r²SCAN+rVV10 run on ScZnGaO4 (space group Imma), Mg substituting for Ga, 1 in 4 finished: calculated largest gap near E_F = 3.648 eV, calculated occupied-unoccupied gap = 0.000 eV
HSE06 run on Sc4InGaON5 (space group Cm), far pair (remark: doubtful: the k-mesh, or the interpolation on it, may be too coarse) finished: calculated largest gap near E_F = 1.760 eV
HSE06 run on monoclinic Mg4Pb4S7Se (space group No. 12) finished: calculated largest gap near E_F = 1.123 eV, calculated occupied-unoccupied gap = 1.123 eV
WC run on scheelite hafnium germanate, substitutional Mn impurity at the Ge site (MnGe), 1 in 4 finished: calculated largest gap near E_F = 1.085 eV, calculated occupied-unoccupied gap = 1.085 eV
LDA run on orthorhombic Ga2Al3P3Sb2 (space group No. 44) finished: calculated largest gap near E_F = 0.792 eV, calculated occupied-unoccupied gap = 0.792 eV
r2SCAN run on Al2B3N5 (space group I-4m2) finished: calculated largest gap near E_F = 3.094 eV, calculated occupied-unoccupied gap = 3.094 eV
HSE06 run on YAB (YAl3B4O12) (space group No. 155), substitutional In impurity at the Al site (InAl), 1 in 6 finished: calculated largest gap near E_F = 7.103 eV, calculated occupied-unoccupied gap = 7.103 eV; vs lab value: undoped YAl3B4O12 (R32): optical gap = 7.5 eV (ultraviolet transmission cutoff)
HISS run on trigonal Hf2SnS3Se3 (space group No. 156) finished: calculated largest gap near E_F = 1.230 eV, calculated occupied-unoccupied gap = 1.230 eV
HISS run on monoclinic GaNbO4 (gallium niobate) (space group No. 13), substitutional vanadium impurity at the Nb site, 1 in 8 finished: calculated largest gap near E_F = 4.926 eV, calculated occupied-unoccupied gap = 4.926 eV
r2SCAN run on monoclinic scandium thallium bismuth sulfide (ScTl2BiS4) (space group No. 10), neutral S-on-Bi antisite (SBi), 32-atom cell finished: calculated largest gap near E_F = 0.698 eV, calculated occupied-unoccupied gap = 0.000 eV
PBEsol run on double perovskite barium ytterbium niobate (remark: 4f levels left out) finished: calculated largest gap near E_F = 3.041 eV, calculated occupied-unoccupied gap = 3.041 eV
DSH run on monoclinic InVO4 (space group C2/m), Hf substituting for In (site 2 of 2), 1 in 4 finished: calculated largest gap near E_F = 2.601 eV, M_tot per cell = 1 μB, highest spin moment of any atom = 0.641 μB
PBEsol run on tetragonal hafnium zirconium oxide (Hf3ZrO8) (space group No. 111), neutral O vacancy (VO) (4-fold site), 24-atom cell finished: calculated largest gap near E_F = 2.754 eV, calculated occupied-unoccupied gap = 1.269 eV
HSE06+D3(BJ) run on rhombohedral indium gallium sulfide (InGa3S4) (space group No. 160), neutral Ga self-interstitial (Ga_i), 32-atom cell finished: calculated largest gap near E_F = 1.497 eV, calculated occupied-unoccupied gap = 0.000 eV
LDA run on SnSi5N8 (space group Pm), neutral N vacancy (site 4 of 8), 28-atom cell (remark: doubtful: the moment doesn't fit the electron count, so bands are partly filled on this k-mesh) finished: calculated largest gap near E_F = 1.467 eV, calculated occupied-unoccupied gap = 0.000 eV
DD-RSH-CAM run on tetragonal potassium titanium tungsten nitride (K2TiWN4) (space group No. 82), neutral N vacancy (VN), 40-atom cell finished: calculated largest gap near E_F = 2.091 eV, calculated occupied-unoccupied gap = 0.938 eV, M_tot per cell = 1 μB, highest spin moment of any atom = 0.237 μB